formula, symmetry, case, functional, remark, average volume per atom [Å³ per atom], experimental value
NiAg4, I4/m, -, hybrid DFT (HSE06), -, 16.2, -
BiSbOS2, P4/nmm, +1.5% biaxial strain in the (001) plane, rVV10, -, 22.2, -
Cu3AsS4, #215, -, PET-OMAD-S (machine-learned potential), -, 17.8, Cu3AsS4 (Pmn21): volume 18.27 Å³/atom (diffraction)
In2GaN3, #156, -, DFT-LDA, -, 13.8, -
CsAuMgTe2, #67, -, hybrid DFT (HSE06), -, 37.0, -
Ti3N, #65, -, hybrid DFT (HSE06), -, 13.5, -
BeHgZn3S3Te2, #8, -, r2SCANh, -, 22.8, -
ZrSSe, P3m1, -, r2SCAN+D3(BJ), -, 24.1, -
Zr2AuAg, #99, -, WC, -, 19.4, -
gallium mononitride, #160, at 2.5 GPa, GFN1-xTB (tight binding), -, 12.6, GaN (P63mc) at ambient pressure: volume 11.52 Å³/atom (diffraction)
In7Sn2, P-31m, +0.8% biaxial strain in the (11-20) plane, DFT (PBEsol), -, 26.0, -
WRuIrCu, #47, -, r2SCAN+rVV10, -, 13.7, -
Mg2CdZn3O6, #156, +0.8% biaxial strain in the (10-10) plane, DFT-LDA, -, 9.8, -
RhCu5, #123, -, DFT (r2SCAN), -, 11.9, -
Ga6N5P, #157, -, r2SCAN+rVV10, -, 12.5, -
CoNi2IrAl4, #47, -, SOGGA, -, 12.0, -
LuSc3S4F4, I4mm, -, SevenNet-0+D3(BJ) (machine-learned potential), -, 14.1, -
Hf5Pd, #123, -, DFT-LDA, -, 19.6, -
CaAg2InS4, I-42m, -, HSEsol, -, 21.4, -
FePtNi2N, #123, -, DFT (r2SCAN), not the ground state; doubtful, 11.0, -
Sc4InSnC2, P-6m2, -, DFT (PBEsol), -, 17.9, -
ordered KCaSb0.5As0.5, #99, -, MACE-MPA-0+D3(BJ) (machine-learned potential), -, 33.9, -
Cu2InGaTe4, I-42m, +1.5% biaxial strain in the (001) plane, r2SCAN+D3(BJ)-ATM+SOC, -, 28.8, -
A-lanthanum sesquioxide, -, -0.75% uniaxial strain along [1-100], DFT (PBEsol), -, 15.9, unstrained La2O3 (Ia-3): volume 18.62 Å³/atom (diffraction)
Sn6STe5, P-3m1, -, DFT (PBEsol), -, 29.7, -
YAlOSe2, #129, -, MACE-MPA-0 (machine-learned potential), -, 19.7, -
AgLaSn, #129, -, optB86b-vdW, -, 26.8, -
SrNiAgGa, #160, -, DFT (PBEsol), -, 21.1, -
BaSrLuBiO6, F-43m, -, DFT (r2SCAN), -, 15.2, -
ordered SrS0.5Se0.5, #123, -, PET-OMat-S (machine-learned potential), -, 29.6, -
SrCaNI, #186, -, PET-OMAD-S (machine-learned potential), -, 23.9, -
LiCdIrH6, #216, -, DFT (r2SCAN), -, 8.7, -